At the r2SCAN level, monoclinic NbAs2 in C2/m (+1.5% biaxial strain in the (100) plane) shows a lowest Γ-point phonon frequency excluding acoustic modes (imaginary reported as negative) of 129.3 cm-1.
At the r2SCAN+SOC level, In4Al2NSbAs4 in Pm (+1.5% uniaxial strain along [100], other dimensions held) shows a strain energy of 1.920 meV/atom and a σ_uniaxial (tensile > 0) of 1.625 GPa.
According to GW (G0W0@PBE), rhombohedral H4PbNCl3 in R3 (at 8 GPa) has a calculated bandgap of 3.32 eV.
At the r2SCAN+SOC level, ZnTaN2 in I41/amd shows a DOS near EF (about ±0.2 eV) of 0.208 states/eV per atom.
According to SevenNet-0 (machine-learned potential), K2MgGeSe4 in I-42m (+2.4% biaxial strain in the (110) plane) has a strain energy of 3.736 meV/atom and an average in-plane stress (tensile positive) of 0.865 GPa.
According to optB86b-vdW, tetragonal LaAlGe in I4_1md (on the lattice of LaNiGe) has a calculated bandgap of 0.00 eV. As measured, unstrained LaAlGe (I41md) has a band gap of 0 eV (a metal, no gap).
According to HISS, orthorhombic GaB4As4Sb in Imm2 (on the lattice of GaB4P4Sb) has a calculated direct band gap of 0.704 eV.
At the HSE06 level, rhombohedral CuAl4Si in R-3m shows a calculated bandgap of 0.00 eV.
At the TASK level, hexagonal LiO in P6_3/mmc shows a calculated bandgap of 3.35 eV. When LiO (P63/mmc) is measured, the optical gap is 3.0 eV (powder, 295 K, UV/Vis diffuse reflectance).
According to PBEsol, trigonal CaMgPd2Al2 in P-3m1 has a DOS near EF (about ±0.2 eV) of 0.414 states/eV per atom, a shear modulus (VRH average) of 33.80 GPa, an E_VRH of 86.42 GPa, an elastic modulus C11 of 160.3 GPa, an elastic modulus C12 of 62.63 GPa and an elastic modulus C13 of 43.80 GPa.
According to PBEsol, cubic BeZn3Te4 in P-43m (+3% biaxial strain in the (001) plane) has a calculated bandgap of 1.48 eV.
At the r2SCAN level, tetragonal TiTaV2Ge2 in P4mm shows a c-axis resistivity–mean free path product of 28.45 10⁻¹⁶ Ω m².